Computed values

| Compound | Space group | Case | lab value | Functional | Remark | ω_max(Γ) [cm-1] |
|---|---|---|---|---|---|---|
| wurtzite aluminium nitride | P63mc | at 3 GPa | AlN (F-43m): highest zone-centre phonon 646 cm⁻¹ (film, infrared spectroscopic ellipsometry) | GGA-PBE | without LO-TO splitting | 718 |
| InGa5As6 | P3m1 | - | - | GFN1-xTB (tight binding) | without LO-TO splitting | 257 |
| boron nitride | P-6m2 | -1% uniaxial strain along [11-20] | unstrained BN (hexagonal, AA' stacking, P63/mmc): highest zone-centre phonon 1367 cm⁻¹ (infrared spectroscopy) | GFN1-xTB (tight binding) | without LO-TO splitting | 1283 |
| SrBi2O6 | P-31m | +3% uniaxial strain along [0001] | - | GGA-PBEsol | without LO-TO splitting | 552 |